* Sb2SiTe4 (R-3m), (0001) surface: r2SCAN+rVV10 ionization potential 4.82 eV
* potassium niobium oxide (KNbO3) (Amm2, no. 38): r2SCAN (remark: no self-trapped carrier was found) electron self-trapping energy 0.00 eV
* BaAuZn2Ge (I4mm, no. 107): r2SCAN volume 22.0 Å³ per atom
* Sc2SnTe4 (C2/m): r2SCAN formation energy -1.07 eV per atom
* Ag8Ir(BC4N4)7(CN)4 (P1, no. 1): r2SCAN formation energy 0.32 eV per atom
* CALYO (CaYAlO4) (I4mm, no. 107): r2SCAN volume 11.2 Å³ per atom
* Co6Al19 (C2/m, no. 12), interstitial P atom (P_i): r2SCAN binding energy of one added P atom -0.25 eV, volume that one added P atom takes up 3.2 Å³, change of the cell's net moment with one P atom added 0.00 μB
* Zr2TcRu (331) surface (Fm-3m, no. 225): r2SCAN surface energy 2.61 J/m²
* Cd24Zn7NiO32 (Cm): r2SCAN volume 15.0 Å³ per atom
* GaSb15Br48 (Cm, no. 8): HSE06+D3 calculated band gap with spin-orbit coupling 3.27 eV, density 4.62 g/cm³, energy above competing phases 13 meV/atom
* Ca4Zr3TiO12 (I4mm, no. 107): r2SCAN+rVV10 density 4.14 g/cm³, energy above competing phases 135 meV/atom, cohesive energy 6.78 eV/atom
* Pb2SeS (10-14) surface (R-3m, no. 166): r2SCAN+rVV10 surface energy 0.38 J/m²
* La2IrGa (10-2) surface (P2_1/m, no. 11): r2SCAN work function 2.80 eV
* Th2S3-type Ti2O3 (Pnma): G₀W₀@r2SCAN calculated least direct gap by G0W0 with spin-orbit coupling 0.64 eV, calculated excess of the least direct gap over the band gap by G0W0 with spin-orbit coupling 0.09 eV
* Y2TiN3 (Immm, no. 71): r2SCAN (remark: 96% if the elements aren't told apart) share of the equilibrium shape on its main form of face 62 %
* monoclinic lanthanum tantalate: r2SCAN electronic permittivity by r2SCAN 4.70 [expt.: electronic permittivity 4.63 (monoclinic P21/c, ceramic, 300 K, infrared reflectivity fit)]